First-principles data

compound, symmetry, experiment, theory, volume per atom [Å³/atom]
tetragonal NbPt4, No. 87, -, DFT (PBEsol), 15.3
orthorhombic CsAu (caesium auride), No. 63, "CsAu (Pm-3m): volume = 38.60 Å³/atom (293 K, diffraction)", PET-OMAD-S (machine-learned potential), 37.9